First-principles data

r²SCAN run on Fe₂MnGe [Fm3̄m, No. 225] finished: net spin moment = 1.42 Bohr magnetons per atom; vs measured: Fe2MnGe (alloy, P63/mmc): saturation moment per atom = 1.275 μB (10 K, SQUID magnetometry up to 5 T)
r²SCAN run on Al₂In₅N₃As₄ [R3m, No. 160], substitutional P on the As site (site 4 of 4), 25% P finished: length of lattice vector a = 3.862 Å, cell length c = 66.94 Å, ⟨dNN⟩ (dopant site, 4-fold coordination) = 2.438 Å, relative change in volume per atom = -1.589 %
PET-OMat-S (machine-learned potential) run on Sr2RuAlO6 [Fm-3m], Ba substituting for Sr, 1 in 8 (remark: not the ground state) finished: energy of substitution = 0.59 eV
HSE06 run on InAuMgCa [C2/m, No. 12], (110) facet, 12.4 Å film finished: average DOS within approximately ±0.2 eV of the Fermi level = 0.432 states/eV per atom
GGA-PBEsol run on Sc₃S₄ [Cmmm, No. 65] finished: K0 = 79 GPa
r²SCAN run on Co₅Hf₄Y [P4/mmm, No. 123], (101) facet, 9.2 Å film finished: net spin moment = 0.44 Bohr magnetons per atom
HSE06 run on MnN₂Cl₂ [C2/m, No. 12] (remark: not the ground state) finished: calculated largest Eg near the Fermi energy = 4.592 eV, calculated ε(lowest unoccupied) − ε(highest occupied) = 4.592 eV, highest spin moment of any atom = 4.618 Bohr magnetons
GGA-PBEsol run on P₂WO₈ [P3̄m1, No. 164] (remark: doubtful) finished: hole effective mass mh* harmonically averaged over directions = 5.092 m_e